formula	symmetry	system	expt.	theory	volume [Å³/atom]
BeCd2Hg3Te6	P3m1	-	-	DFT (PBEsol)	32
orthorhombic Cs<sub>3</sub>InP<sub>2</sub>	No. 72	-	Cs3InP2 (P-1): volume = 38.09 Å³/atom (diffraction)	r2SCAN meta-GGA	38
triclinic YZr<sub>4</sub>O<sub>9</sub>	No. 1	-	-	HSE06 hybrid DFT	12
orthorhombic KTiF<sub>5</sub>	No. 71	-	-	r2SCAN+D3(BJ)-ATM	18
tetragonal BeCu<sub>2</sub>SiS<sub>4</sub>	No. 121	(100) plane strained biaxially by +1%	-	DFT (PBEsol)	16
PdB	Cmcm	-	-	HSE06 hybrid DFT	10
c-Zr3N4	I-43d	-	volume = 10.94 Å³/atom (diffraction)	PET-OMat-S (machine-learned potential)	11
trigonal BaLuO<sub>6</sub>Br	No. 149	under 9 GPa	-	r2SCAN meta-GGA	14
cubic LaYInAl	No. 216	-	-	rev-vdW-DF2	27
Mg2EuAs2	P-3m1	-	-	PET-OMat-S (machine-learned potential)	25
rhombohedral dibismuth triselenide (Bi<sub>2</sub>Se<sub>3</sub>)	No. 167	-	Bi2Se3 (R-3m): volume = 28.38 Å³/atom (diffraction)	DFT-LDA	30
rhombohedral strontium fluorotitanate (SrTiF<sub>6</sub>)	No. 166	-	-	HSE06 hybrid DFT	13
rhombohedral Sc<sub>2</sub>Co<sub>3</sub>Ga	No. 166	under 10 GPa	-	DFT-LDA	13
monoclinic BaTaNbO<sub>6</sub>	No. 8	-0.75% uniaxial strain parallel to [001]	-	r2SCAN+SOC	16
monoclinic V<sub>2</sub>MoO<sub>8</sub>	No. 8	-	V2MoO8 (Cmm2): volume = 13.18 Å³/atom (diffraction)	DFT (PBEsol)	13
Cd3STeSe	Cm	-	-	PET-MAD-S 1.6 (machine-learned potential)	30
rhombohedral KTlBa<sub>2</sub>Br<sub>6</sub>	No. 146	-	-	DFT-LDA	39
tetragonal HfRh<sub>2</sub>Ni	No. 123	-	-	DFT (PBEsol)	14
hcp aluminium	-	-0.8% uniaxial strain parallel to [0001]	unstrained Al (Fm-3m): volume = 16.60 Å³/atom (diffraction)	HSE06 hybrid DFT	16
C54 NbSi2	Fddd	-	NbSi2 (P6222): volume = 14.60 Å³/atom (diffraction)	HSE06 hybrid DFT	15
wurtzite aluminium antimonide	-	(0001) plane strained biaxially by -2.25%	unstrained AlSb (F-43m): volume = 28.86 Å³/atom (diffraction)	DFT (PBEsol)	28
monoclinic CaMnSe<sub>2</sub>O<sub>8</sub>	No. 12	-	-	r2SCAN+rVV10	14
tetragonal BaZn<sub>2</sub>GeAs	No. 107	-	-	HSE06 hybrid DFT	23
HfWMo2S8	C2	-	-	r2SCAN+rVV10	19